Computed values

At the PET-MAD-S 1.6+D3(BJ) (machine-learned potential) level, BiSc2N3 (space group Immm) (remark: without LO-TO splitting) shows a highest phonon wavenumber at q = 0 (without LO–TO splitting) of 504 cm-1. At the LDA level, BAlAsN (space group P3m1) shows a lowest optical phonon frequency at Γ (imaginary shown as negative) of 136.2 cm-1. At the PBEsol+D3 level, AuAg5Cl6 (space group R3) shows a calculated direct band gap of 0.893 eV. At the PBE level, NaCl-type KH shows a calculated direct band gap of 3.433 eV. At the PET-OMat-S (machine-learned potential) level, CoAgCu (space group No. 156) (remark: not the ground state) shows a formation energy from the elements of 0.28 eV per atom. According to HSE06@PBE, a sheet of GeP (+2.4% biaxial strain in its plane) has an ionization energy of 6.01 eV. At the PBE level, alpha-cristobalite SiO2 (space group No. 96) shows a static dielectric constant of 4.0. When it is measured, the static permittivity is 3.81 (cristobalite, ceramic, microwave frequency). At the GLLB-SC level, cubic perovskite BaTiO3 ([001] axis strained uniaxially by -2%) shows a calculated Eg of 3.82 eV. When unstrained BaTiO3 (Pm-3m) is measured, the band gap is 3.41 eV (thermal gap from high-temperature equilibrium conductivity (above 600 C), conductivity minimum vs PO2). According to PBE+rVV10L, SnGe (space group P3m1) (-2.4% uniaxial strain along [0001]) has a DOS within ~0.2 eV of EF of 0.109 states/eV per atom. At the Stillinger-Weber (force field) level, Zn3S2Se (space group P63mc) shows a ΔE relative to the P3m1 ordered structure (33% unlike pairs) of -0.026 meV/atom. At the PBEsol level, KNi2In9 (space group P6/mmm) (+2% biaxial strain in the (11-20) plane) shows an atomic volume of 24.1 Å³ per atom. As measured, unstrained KNi2In9 (P6/mmm) has a volume of 23.64 Å³/atom (293 K, diffraction). According to PET-OMat-S (machine-learned potential), ScAlS2Se (space group No. 10) (remark: without LO-TO splitting) has a highest phonon wavenumber at q = 0 (without LO–TO splitting) of 428 cm-1. According to optB88-vdW, B4N3P (space group Cm) (+1.5% biaxial strain in the (001) plane, other dimensions held) has a calculated direct band gap of 2.251 eV. According to revPBE, In2MnTiTe4 (space group I-42m) has a magnetic moment of 0.00 μ_B/atom. According to EAM (force field), FeNi7 (space group No. 65) ([001] axis strained uniaxially by -2.4%) has an E(ε) − E(0) of 4.649 meV/atom and a uniaxial stress (tension positive) of -5.886 GPa. According to PET-OMat-S (machine-learned potential), MnWF6 (space group No. 148) has a shear modulus (VRH average) of 14.21 GPa, a Young's modulus (Voigt–Reuss–Hill average) of 30.84 GPa, an elastic modulus C11 of 27.96 GPa, an elastic modulus C12 of -7.00 GPa, an elastic modulus C13 of 11.49 GPa and an elastic modulus C33 of 41.09 GPa. At the PBE level, La2Fe2AlSn (space group No. 62) shows a highest spin moment of any atom of 1.970 μ_B. At the PBEsol level, Y2ScInN4 (space group No. 10) (ε_biax = -2.4% in the (001) plane) (remark: without LO-TO splitting) shows a highest phonon wavenumber at q = 0 (without LO–TO splitting) of 600 cm-1. At the PBEsol level, Pd4In5Ga3 (space group No. 215) shows an atomic volume of 19.9 Å³ per atom. At the PET-OMAD-S (machine-learned potential) level, ScCu2GaO4 (space group No. 149) (ε_biax = +3% in the (0001) plane) shows an E(ε) − E(0) of 14.81 meV/atom and a mean biaxial stress (tension positive) of 6.387 GPa. According to PBEsol+U, SrCaTi2O6 (space group I-42m) (+4.5% shear strain between [100] and [001]) (remark: doubtful) has a directionally averaged hole effective mass (harmonic mean) of 2.166 m0. At the PBE level, MnSbO3 (space group No. 15) (ferromagnetic) shows an atomic volume of 12.9 Å³ per atom. According to PET-OMat-S (machine-learned potential), HfMoO5 (space group No. 12) (ε = -2.4% along [100], all other strain components zero) (remark: without LO-TO splitting) has a highest phonon wavenumber at q = 0 (without LO–TO splitting) of 931 cm-1. At the RPBE level, PbSi4C5 (space group No. 160) (ε_biax = -1.2% in the (0001) plane) shows a directionally averaged hole effective mass (harmonic mean) of 0.606 m0. At the PBE level, CdZnSe2 (space group No. 166) shows a Fermi velocity averaged over the Fermi surface of 4.166 10⁵ m/s. According to PW91, SnSi3 (space group P3m1) (+0.8% biaxial strain in the (0001) plane) has an E(ε) − E(0) of 1.585 meV/atom and a mean biaxial stress (tension positive) of 1.228 GPa. At the MACE-MPA-0 (machine-learned potential) level, Ga5AlAs6 (space group C222) shows a formation energy from the elements of -0.37 eV per atom. At the PBEsol level, RuSi2 (space group No. 225) shows an atomic volume of 14.9 Å³ per atom. According to LDA, Hf3ZrS6Se2 (space group No. 6) (ε_biax = +3% in the (001) plane) has a calculated direct band gap of 0.482 eV. At the PBE0@PBE level, Ga3Al3NP5 (space group No. 8) ([010] axis strained uniaxially by +3%) shows a calculated Eg of 1.22 eV. According to PBEsol, Nb3AsP2 (space group No. 8) (Cm-ordered, unlike-pair fraction 42%) has a D_calc of 7.162 g cm⁻³, a ⟨dNN⟩ of 2.532 Å, a lattice parameter along the a axis of 11.88 Å, a lattice parameter b of 3.342 Å, a unit cell dimension c of 10.13 Å and a cell angle beta (conventional cell) of 106.5 °. At the MACE-MPA-0+D3(BJ) (machine-learned potential) level, TlInP2 (space group No. 160) (ε_biax = -1% in the (11-20) plane) shows an E(ε) − E(0) of 1.612 meV/atom and a mean biaxial stress (tension positive) of -0.969 GPa.